Compound	Symmetry	Method	Result	experiment
GeO6TiW	Cc, #9	r²SCANh	calculated least direct gap 2.02 eV; calculated band gap with spin-orbit coupling 1.93 eV; density 6.19 g/cm³; energy above competing phases 75 meV/atom	-
Hg3CdGa2S2Cl6	P-1	HSEsol	calculated least direct gap 3.23 eV; calculated band gap with spin-orbit coupling 3.06 eV; density 5.10 g/cm³; energy above competing phases 26 meV/atom	-
LaSeTeTl	F-43m, #216	r2SCAN	calculated least direct gap 2.17 eV	-
BaZnF4	P21/c	HSE06	calculated least direct gap 7.23 eV	-
CuBe2BSe4	I-42m	HSE06	calculated least direct gap 3.03 eV; calculated band gap with spin-orbit coupling 2.94 eV	-
CaIn2P2	P63/mmc	r²SCAN+rVV10	calculated least direct gap 1.10 eV	-
O1-nickel dioxide	P-3m1, #164	r²SCAN+U	calculated least direct gap 1.85 eV	-
ordered Lu2Hf0.5Ti1.5O7	R-3m, #166	r²SCAN+U	calculated least direct gap 3.28 eV	-
SrCd2Sb2	Pnma	HSE06	calculated least direct gap 1.02 eV	-
AuInSiTe4	I-4	HSE06	calculated least direct gap 0.87 eV	-
Mg6S5Se	C2/m, #12	HSE06	calculated least direct gap 3.63 eV; calculated band gap with spin-orbit coupling 3.48 eV; density 2.96 g/cm³; energy above competing phases 10 meV/atom	-
Sb3ScTe6	C2/m, #12	HSE06+D3	calculated least direct gap 0.48 eV; density 6.50 g/cm³; energy above competing phases 30 meV/atom	-
tetragonal cesium perrhenate	I41/a, #88	r²SCANh	calculated least direct gap 5.80 eV; density 4.95 g/cm³; energy above competing phases -204 meV/atom	CsReO4 (orthorhombic H0_4, Pnma): density = 4.99 g/cm³
Al3BiIn2Sb4	R3m, #160	HSE06+D3	calculated least direct gap 1.07 eV; density 5.45 g/cm³; energy above competing phases 41 meV/atom	-
ordered Mg0.8Zn0.2Se0.2S0.8	R3m, #160	HSE06	calculated least direct gap 3.25 eV; calculated band gap with spin-orbit coupling 3.11 eV; density 2.69 g/cm³; energy above competing phases 22 meV/atom	-
calcium fluoride (CaF2)	Pnma, #62	HSE06	calculated least direct gap 10.02 eV	CaF2 (fluorite, Fm-3m): smallest direct gap = 11.7 eV (single crystal, Γ15-Γ1 interband transition, above exciton peak, reflection spectra)
GaGeCN	P3m1	HSE06	calculated least direct gap 3.06 eV; calculated band gap with spin-orbit coupling 3.04 eV	-
Au3K2P2Rb	R-3m, #166	HSE06	calculated least direct gap 1.66 eV; calculated band gap with spin-orbit coupling 1.42 eV	-
tin arsenide (SnAs)	C2/m, #12	HSE06	calculated least direct gap 0.61 eV; density 5.56 g/cm³; energy above competing phases -25 meV/atom	-
ordered TaPtIn0.5Ga0.5	P-4m2, #115	HSE06	calculated least direct gap 1.49 eV	-
SSb2Se2	R-3m, #166	HSE06	calculated least direct gap 0.31 eV	SSb2Se2 (alloy, Pnma): band gap = 1.25 eV (nanostructure, optical absorption)
AlIn2Li3Te6	I-42d, #122	HSE06	calculated least direct gap 2.50 eV	-
Li2SiSrTe4	I-42m, #121	HSE06+D3	calculated least direct gap 1.11 eV; density 4.80 g/cm³; energy above competing phases 0 meV/atom	-
Al2GeMgSe2	I-4m2, #119	HSE06	calculated least direct gap 1.56 eV; calculated band gap with spin-orbit coupling 1.45 eV	-
BaGa2O4	P63	HSE06	calculated least direct gap 4.84 eV	-
AgNa2PS4	P21, #4	r2SCAN	calculated least direct gap 2.33 eV	-
ordered CaZr0.5Ti0.5O3	P21/c, #14	HSE06	calculated least direct gap 4.58 eV; calculated band gap with spin-orbit coupling 4.57 eV	-
α-sodium aluminate	R-3m, #166	HSE06	calculated least direct gap 6.90 eV	-
AlBiCdTe	R3m, #160	HSE06	calculated least direct gap 0.65 eV	-
AgO3Te	P21/m, #11	r2SCAN	calculated least direct gap 1.85 eV	-
RuAs4	P-1	HSE06	calculated least direct gap 1.44 eV	-
AgCuBeSnTe4	I-4	HSE06+D3	calculated least direct gap 1.04 eV; density 6.21 g/cm³; energy above competing phases 31 meV/atom	-